We ran HSE06 on CoPt5 [P-62m] and found that its mean density of states in a window of roughly ±0.2 eV centred on E_F is 0.714 states/eV per atom, its spin polarization around the Fermi energy is -65.06 % and its maximum local spin moment is 2.530 Bohr magnetons. When the (110) surface of K5H3F2 [C2/m] (14.6 Å film) is calculated with PBEsol+D3 (remark: doubtful), the calculated band gap is 3.32 eV. We ran PBEsol+D3 on boron phosphide [P42/mnm] and found that its calculated band gap is 0.28 eV. In experiments on BP (sphalerite), the band gap is 2.1 eV (298 K, approximate). We ran HSE06 on NaZr2VF11 [C2/m] and found that its lattice parameter along the a axis is 9.191 Å, its b-axis lattice constant is 6.796 Å and its lattice constant c is 7.811 Å. We ran r²SCAN+D3(BJ)-ATM on Ba at the La position (Ba_La) in LaCuHf2N4 [Cmcm] (1 out of 6) and found that its ΔE_sub is 2.70 eV. When the (11-20) surface of In5N3As2 [R-3m] (5.2 Å film) is calculated with r2SCAN, the ⟨d_NN⟩ is 2.323 Å, the height difference between the highest and lowest nuclei in the film is 4.467 Å and the separation of the closest pair of atoms is 2.107 Å. We ran PBEsol on Mn12W2CrFe [Imm2] and found that its calculated band gap is 0.00 eV. We ran mBEEF on an atomically thin sheet of HgTeCl [P-1] (2-layer-thick film) and found that its m_e* is 0.23 m0. When TiCu2Al [P63/mmc] is calculated with PBEsol, the single-crystal elastic constant C33 is 280.8 GPa, the single-crystal elastic constant C44 is 69.82 GPa, the VRH Poisson's ratio is 0.268, the v_L (polycrystal) is 6.388 km/s, the S-wave velocity of the polycrystalline material is 3.598 km/s and the elastic-constant Debye temperature T_D is 498.1 K. We ran PBEsol on D019 Fe3Ge [P63/mmc] and found that its mean density of states in a window of roughly ±0.4 eV centred on E_F is 0.861 states/eV per atom, its spin polarization around the Fermi energy is -22.10 % and its maximum local spin moment is 2.109 Bohr magnetons. Experiment gives Fe3Ge (P63/mmc) an ordered moment of 2 μB (hexagonal kagome, Mn3Sn type, for Fe). We ran LDA (VWN) on Pt2ZnGe2 [P-3m1] and found that its mean density of states in a window of roughly ±0.2 eV centred on E_F is 0.422 states/eV per atom. We ran PBEsol on Li4Rh2AlGa [P-4m2] (remark: doubtful: two programs disagree under PBEsol) and found that its 193 nm refractive index is 1.063. We ran LDA on the (11-20) surface plane of ordered Cd0.8Zn0.2S [R3m] (d_slab = 4.0 Å) and found that its electron affinity χ is 3.90 eV. When H substituting for O (site 1 of 2) in Mg2SiO4 [P-3m1] (1 in 24) is calculated with HSE06, the calculated largest E_g near the Fermi energy is 3.778 eV, the calculated HOMO-LUMO energy gap ΔE_HL is 2.302 eV, the total spin moment m_s of the cell is 1 Bohr magnetons and the maximum local spin moment is 0.292 Bohr magnetons. Measurements on undoped Mg2SiO4 (forsterite, Pnma) find a band gap of 8.4 eV (single crystal). We ran LDA on an atomically thin sheet of NbMn2S6 [C2/m] (1 monolayer) and found that its net magnetization is 0.56 μB/atom. We ran PBEsol on the neutral N vacancy (V_N) (site 6 of 6) in InAl5N6 [P3m1] (48-atom supercell) and found that its mean outward relaxation of the nearest neighbours around the defect is -0.026 Å and its maximum host-atom displacement is 0.355 Å.